SevenNet-l3i5 (machine-learned potential) run on Mg6LaIn2 (space group P4/mmm), neutral In vacancy, 36-atom cell, from the pure elements finished: defect formation enthalpy ΔHf = 0.84 eV
DFT (PBEsol) run on rhombohedral W6Ti (space group R-3m, #166), point defect Vac_W^× (next to 3 Ti and 11 W), titanium-rich, 28 atoms/cell finished: defect formation enthalpy ΔHf = 4.75 eV
DFT (r2SCAN) run on trigonal In2Zn2YLa (space group P-3m1, #164) finished: mean atomic volume = 24.3 Å3/atom
DFT (PBEsol) run on tetragonal PdPt14Mn (space group P4/mmm, #123) finished: unit-cell parameter a = 5.513 angstrom, lattice parameter c = 7.831 angstrom
DFT (r2SCAN) run on Tl3Yb, film, in (111) orientation,, thickness: approx. 8 Å (remark: doubtful) finished: DOS near EF (about ±0.2 eV) = 0.625 states/eV per atom
DFT (PBEsol) run on tetragonal AgCoZr4 (space group P4/mmm, #123), (1 1 0) slab, film thickness 4.5 Å finished: DOS near EF (about ±0.2 eV) = 1.155 states/eV per atom, maximum local spin moment = 0.000 μB
DFT (LDA) run on trigonal Al3B3N3SbP2 (space group P31m, #157) (remark: doubtful: it includes the strain energy of another functional's geometry) finished: heat of formation = -0.73 eV atom⁻¹
MACE-MPA-0 (machine-learned potential) run on monoclinic BeMnTe2 (space group Cm, #8) (remark: not the ground state) finished: bulk modulus B = 47 GPa
HISS run on tetragonal TaRb2SCl5 (space group I4mm, #107), point defect N_S, substituted fraction x = 1/4 (remark: doubtful) finished: calculated largest energy gap near the Fermi level = 2.677 eV
MACE-MPA-0 (machine-learned potential) run on orthorhombic ZrHfBa3O7 (space group Cmcm, #63) finished: heat of formation = -3.33 eV atom⁻¹
DFT (r2SCAN) run on trigonal AlHf3CN (space group P-3m1, #164) finished: unit-cell parameter a = 3.235 angstrom, lattice parameter c = 19.53 angstrom
DFT (LDA) run on La2Zn4Ga3Sn (space group P-4m2), neutral Zn vacancy (site 3 of 3), 30-atom cell, from the pure elements (remark: doubtful: it includes the strain energy of another functional's geometry) finished: defect formation enthalpy ΔHf = 0.67 eV
DFT (PBEsol) run on hexagonal CoMnGe (space group P6_3/mmc, #194), (10-10) slab, film thickness 7.0 Å finished: mean NN distance = 2.374 angstrom, height difference between the highest and lowest nuclei in the film = 5.811 angstrom, separation of the closest pair of atoms = 2.274 angstrom
DFT (r2SCAN) run on Cs4RhO4 (space group C2/m), (010) surface, 13.2 Å film finished: IP = 3.46 eV
OFR2 run on tetragonal CoTa2 (space group I4/mcm, #140), point defect Mg_Co, substituted fraction x = 1/8 (remark: doubtful: it includes the strain energy of another functional's geometry) finished: energy of substitution = 3.23 eV
rVV10 run on monoclinic TiHf3S5Se3 (space group Cm, #8), two-dimensional (2D) nanosheet, layer count 2 finished: IP = 5.92 eV
vdW-DF-cx run on orthorhombic IrTiSi (space group Pnma, #62), point defect Au_Ir, substituted fraction x = 1/8 finished: DOS near EF (about ±0.4 eV) = 0.645 states/eV per atom
hybrid DFT (HSE06) run on trigonal Zn2HgS2Te (space group P3m1, #156), point defect S_Hg^×, 24 atoms per supercell (remark: doubtful: the moment doesn't fit the electron count, so bands are partly filled on this k-mesh) finished: calculated largest energy gap near the Fermi level = 0.952 eV, calculated gap between the highest occupied and lowest unoccupied levels = 0.000 eV, total magnetic moment per cell = 1 μB, maximum local spin moment = 0.255 μB
hybrid DFT (HSE06) run on triclinic PbAl11Ru2 (space group P1, #1), pair arrangement: intermediate (remark: doubtful: the average over energy may be far from the value at the Fermi level itself, and can even change the other way) finished: DOS near EF (about ±0.4 eV) = 0.230 states/eV per atom
hybrid DFT (HSE06) run on trigonal GeSi7C7Sn (space group P3m1, #156) finished: DOS near EF (about ±0.4 eV) = 0.108 states/eV per atom
DFT (PBEsol) run on orthorhombic Co2Y2Mg3 (space group Cmmm, #65), (1 0 0) slab, film thickness 5.6 Å finished: surface energy σ = 1.24 J/m^2
hybrid DFT (HSE06) run on orthorhombic PdV (space group Pnma, #62), (1 0 0) slab, film thickness 9.2 Å finished: net magnetization = 1.24 Bohr magnetons per atom
DFT (PBEsol) run on LaRhAl5 (space group P4/mmm), neutral La-on-Rh antisite, 28-atom cell, from the pure elements (remark: doubtful: a label or description may not fit the structure that was computed) finished: defect formation enthalpy ΔHf = 3.75 eV
DFT (r2SCAN) run on rhombohedral Cd3Mg2Te5 (space group R3m, #160), (11-20) slab, film thickness 4.6 Å finished: calculated VBM–CBM gap = 2.74 eV [expt.: Cd0.6Mg0.4Te (alloy, F-43m): band gap 2.35 eV (film, 5 K)]
HISS run on rhombohedral GaTi2C (space group R-3m, #166), point defect Ga_C^×, 28 atoms per supercell finished: DOS near EF (about ±0.4 eV) = 0.269 states/eV per atom
HSEsol run on NbCo3, (0001) film, about 14 Å thick finished: net magnetization = 0.60 Bohr magnetons per atom
DFT (PBEsol) run on Ag2HgGeSe3Te (space group Cm) finished: softest optical mode frequency at q = 0 (negative if unstable) = 16.70 1/cm
hybrid DFT (HSE06) run on MgCdSe2 (space group P3m1) finished: calculated largest energy gap near the Fermi level = 2.090 eV, calculated gap between the highest occupied and lowest unoccupied levels = 2.090 eV
hybrid DFT (HSE06) run on Ga2Al3P4As (space group Imm2), (010) surface, 7.8 Å film finished: mean NN distance = 2.343 angstrom, height difference between the highest and lowest nuclei in the film = 6.383 angstrom, separation of the closest pair of atoms = 2.319 angstrom
PET-OMat-S (machine-learned potential) run on monoclinic SnGe2SiS8 (space group P2, #3) finished: mean atomic volume = 26.2 Å3/atom
TM run on tetragonal Au3Hf2 (space group P4/nmm, #129), (1 0 0) slab, film thickness 7.0 Å finished: WF = 4.05 eV
DFT (r2SCAN) run on monoclinic CrRbI3 (space group C2/m, #12), (1 0 0) slab, film thickness 20.4 Å finished: net magnetization = 0.80 Bohr magnetons per atom